Simulation summary

Al₂GaInO₆ [#146] was studied in MACE-MPA-0 (machine-learned potential), where its cell volume per atom equals 10.0 Å^3/atom.
MoW₂Si₆ [#21] was studied in r²SCAN, where its cell volume per atom equals 13.3 Å^3/atom.
Within PET-OMAD-S (machine-learned potential), ordered Hf₀.₅Zr₀.₅O₂ [#119] is found to have a cell volume per atom of 14.0 Å^3/atom.
Within PBE+D3(BJ), trigonal antimony(III) iodide is found to have a cell volume per atom of 40.3 Å^3/atom. Measurements on it find a volume of 42.20 Å³/atom (diffraction).
Within PBE, Li₄SbVO₆ [#5] is found to have a cell volume per atom of 9.7 Å^3/atom.
Within PBE+D3(BJ), WSeTe [#186] is found to have a cell volume per atom of 21.9 Å^3/atom.
Within MACE-MPA-0+D3(BJ) (machine-learned potential), CdCaY₄Se₈ [#216] is found to have a cell volume per atom of 29.4 Å^3/atom.
Within PBEsol, CoPt2Ni [Pmmm] is found to have a cell volume per atom of 12.9 Å^3/atom.
cubic perovskite SrNbO3 [Pm-3m] was studied in PBEsol, where its cell volume per atom equals 13.0 Å^3/atom. Experimentally, SrNbO3 (Pnma) has a volume of 13.07 Å³/atom (diffraction).
Within SevenNet-0 (machine-learned potential), SiSb₂O₇ [#176] is found to have a cell volume per atom of 15.1 Å^3/atom.
MgCd2C3N6 [C2/m] was studied in SevenNet-0 (machine-learned potential), where its cell volume per atom equals 12.8 Å^3/atom.
Within PBEsol, InSc₃Y₂N₆ [#8] is found to have a cell volume per atom of 12.5 Å^3/atom.
TiZrSrBaO₆ [#216] was studied in rigid-ion Morse (force field), where its cell volume per atom equals 13.4 Å^3/atom.
Within PBE, roquesite (copper indium disulfide) is found to have a cell volume per atom of 21.9 Å^3/atom. In experiments on CuInS2 (I-42d), the volume is 21.22 Å³/atom (diffraction).
NiRuHf₂ [#123] was studied in MACE-MPA-0 (machine-learned potential), where its cell volume per atom equals 16.6 Å^3/atom.
Within PBE, R8 germanium is found to have a cell volume per atom of 21.6 Å^3/atom. In the lab, Ge (Fd-3m) shows a volume of 22.64 Å³/atom (298 K, diffraction).
Within PBE, InAuTe₂ [#156] is found to have a cell volume per atom of 35.0 Å^3/atom.
Au2Ag3Pd3In2 [Pm] was studied in PBEsol, where its cell volume per atom equals 17.0 Å^3/atom.
Within LDA, ordered CdTe₀.₂₅Se₀.₇₅ [#215] is found to have a cell volume per atom of 28.7 Å^3/atom.
Within vdW-DF-cx, rock-salt sodium fluoride [#225] is found to have a cell volume per atom of 13.0 Å^3/atom. Experiment gives NaF (Fm-3m) a volume of 12.44 Å³/atom (303 K, diffraction).
Within revPBE, SnAlY₂Si₂ [#12] is found to have a cell volume per atom of 21.6 Å^3/atom.
HfZrH4 [C2/m] was studied in PET-MAD-S 1.6 (machine-learned potential) (remark: doubtful: it relaxed to a cell whose proportions differ from the given one's by over 8%), where its cell volume per atom equals 9.0 Å^3/atom.
AsPTe₃ [#12] was studied in r2SCAN+D3(BJ), where its cell volume per atom equals 27.9 Å^3/atom.
In2Ga6P6SbAs [P1] was studied in PBEsol, where its cell volume per atom equals 22.6 Å^3/atom.